Within DD-RSH-CAM with spin-orbit coupling, CsLuSiS4 [P212121] is found to have a computed difference between the lowest direct and fundamental band gaps (E_dir − E_g) in DD-RSH-CAM of 0.04 eV.
Within r2SCAN, Ca2Co2GaSi3 [Amm2] is found to have a formation energy per atom of -0.40 eV/atom.
LaPtAu [P4/nmm] was studied in r²SCAN+rVV10, where its net magnetic moment μ equals 0.00 μ_B/atom.
Within r²SCAN+rVV10, Cs2HgSnS4 [I-42m] is found to have a rigidity modulus of 13 GPa and a tensile modulus of 34 GPa.
ordered K0.5Na0.5VO3 [C2/c] was studied in r²SCAN+rVV10, where its computed energy gap equals 3.63 eV.
Within r²SCAN+rVV10, GdO(OH) [R3m] is found to have a mean atomic volume of 13.2 Å³/atom.
Within r2SCAN, KBaRe2O6 [P4/mmm] is found to have a net magnetic moment μ of 0.00 μ_B/atom.
Within r2SCAN, LaYV2O8 [I-4m2] is found to have a formation energy per atom of -3.27 eV/atom.
Sr2Fe3As4 [P2/c] was studied in r2SCAN (remark: the magnetic order is undecided), where its largest atom-resolved magnetic moment equals 2.98 μB, its magnetization equals 0.00 T, its magnitude of the spin polarisation P at the Fermi energy equals 0.0 % and its E(lowest non-FM order) − E(FM) equals -215.9 meV per magnetic atom.
Ba5IrCdPb [Fmmm] was studied in r2SCAN, where its computed energy gap equals 0.00 eV.
As measured, Bi2CoO2F4 (n = 1 Aurivillius, orthorhombic P21ab, Pca21) has an ordered moment of 2.5 μB (for Co, 5 K, neutron powder diffraction). Within r²SCAN+U+rVV10, Aurivillius phase Bi2CoO2F4 [I4/mmm] is found to have a largest atom-resolved magnetic moment of 2.57 μB, a magnetization of 0.00 T and an E(lowest non-FM order) − E(FM) of -52 meV per magnetic atom.
RbK2AlO3 [C2/m] was studied in HSE06, where its computed minimum direct band gap equals 4.51 eV.
LiFeF4 [Immm] was studied in r²SCAN+U, where its net magnetic moment μ equals 0.00 μ_B/atom.
Within PBE, Ti3Ni4 [R-3] is found to have a volumetric mass density of 6.80 g/cm3, an energy above the convex hull of competing phases of 10 meV per atom, a cohesive energy of the solid of 5.40 eV/atom and a total density of states (TDOS) at E_F of 0.73 per eV per atom.
Within PBE, perovskite DyNiO3 [Pnma] (remark: 4f levels left out) is found to have a computed energy gap of 0.00 eV.
KEuTi2O6 [Cm] was studied in r2SCAN, where its mean atomic volume equals 11.8 Å³/atom.